{"compound": "Zn2InAl3O8", "space_group": "Cm", "method": "DFT (PBEsol)", "formation energy [eV per atom]": -2.21}
{"compound": "Fe2Co7Pt", "space_group": "P3m1", "method": "PET-OMat-S (machine-learned potential)", "elastic constant C44 [GPa]": 34.14, "Poisson's ratio (Hill average)": 0.350, "longitudinal speed of sound in a polycrystal [km/s]": 4.747, "transverse speed of sound in a polycrystal [km/s]": 2.280, "elastic Debye temperature [K]": 336.3}
{"compound": "B2 CuTi", "expt.": "CuTi (P4/nmm): formation enthalpy = -22.25 kJ/mol, or -0.1153 eV/atom (calorimetry)", "method": "DFT (PBEsol)", "formation energy [eV per atom]": -0.05}
{"compound": "WP", "space_group": "P-6m2", "system": "biaxial ε_∥ = -1.5%, (0001) plane", "method": "DFT (PBEsol)", "lowest optical phonon at the zone centre (negative if imaginary) [cm⁻¹]": 408.2}
{"compound": "ordered Mg₀.₅Zn₀.₅O", "space_group": "P4mm", "method": "DFT (PBEsol)", "lowest optical phonon at the zone centre (negative if imaginary) [cm⁻¹]": 98.39, "mean electronic relative permittivity": 4.204, "long-wavelength refractive index (mean over directions)": 2.050, "birefringence (extraordinary less ordinary index)": -0.032}
{"compound": "Pb₄S₂SeTe", "space_group": "Cmmm", "system": "under uniaxial strain of -2% in the [010] direction", "method": "DFT (PBE)", "energy relative to the unstrained cell [meV/atom]": 4.793, "uniaxial stress, positive in tension [GPa]": -2.624}
{"compound": "Co₂MgK₃F₉", "space_group": "P4/mmm", "method": "PBE+U", "largest spin moment on one atom [μB]": 2.800}
{"compound": "Ni4SiGe3", "space_group": "Pm", "system": "-2.25% biaxial strain in the (010) plane", "method": "DFT (PBEsol)", "longest distance from Si to its first shell of neighbours [Å]": 2.411, "strain normal to the (010) plane [%]": 2.969}